Computed values

Experiment gives Au (Fm-3m) a volume of 16.96 Å³/atom (diffraction).
Q: What does PET-OMAD-S (machine-learned potential) give for cubic gold (Im-3m)?
A: The mean atomic volume is 17.0 Å³/atom.

Task: estimate the PBEsol result for monoclinic NiNbGe2Si2 (C2) (under 10 GPa pressure).
Answer: mean atomic volume 13.6 Å³/atom